DFT results

According to r²SCAN, PtNiSi (space group P4/nmm) has a phonon-limited resistivity at 300 K of 10.1 μΩ cm. Experiment gives PtNiSi (P-62m) a resistivity of 273 μΩ cm (polycrystal, 300 K, four-probe).

At the r²SCAN-L level, D022 VAl3 (-0.5% isotropic strain within the (110) plane) shows a volume of 14.2 Å³ per atom.

According to WC, LiMgTeI (space group P3m1) has a calculated smallest direct gap of 2.608 eV.

According to SevenNet-0 (machine-learned potential), TiNbMo (space group Imma) has a shear modulus (Hill average) of 32.88 GPa, a Young's modulus (Hill average) of 93.03 GPa, a Poisson's ratio (Hill average) of 0.415, a longitudinal speed of sound in a polycrystal of 5.589 km/s, a transverse speed of sound in a polycrystal of 2.135 km/s and an elastic Debye temperature of 274.3 K.

At the CHGNet 0.3.0 (machine-learned potential) level, CdIr2Sn2 (space group P-3m1) ((0001) plane strained biaxially by +3%, remaining dimensions unchanged) (remark: without LO-TO splitting) shows a highest zone-center phonon of 95 cm⁻¹.

According to GGA-PBEsol, La2PTe (space group P4/mmm) has a bulk modulus of 71 GPa.

At the HSE level, AlIn2Se2S2 (space group C2/m) shows a density of states within about 0.2 eV of the Fermi level of 0.203 states/eV per atom.

At the evGW@r²SCAN level, In2Al3As2Sb3 (space group R3m) (remark: doubtful: the result may have an error that comes from the set-up or the analysis) shows a calculated smallest direct gap of 1.098 eV.

According to r²SCAN, ordered Mg0.125Zn0.875O (space group P3m1) has a mean electronic relative permittivity of 4.052 and a long-wavelength refractive index (mean over directions) of 2.013.

At the HSE level, Pd5Sn (space group C2) shows a calculated band gap of 0.00 eV.

At the MS1 level, Sn3SSe2 (space group C2/m) (remark: doubtful: it includes the strain energy of another functional's geometry) shows a formation energy of -0.34 eV per atom.

According to HSE, RbMgAuSe2 (space group P2/c) (cell parameters taken from KMgAuSe2) has a calculated smallest direct gap of 3.230 eV.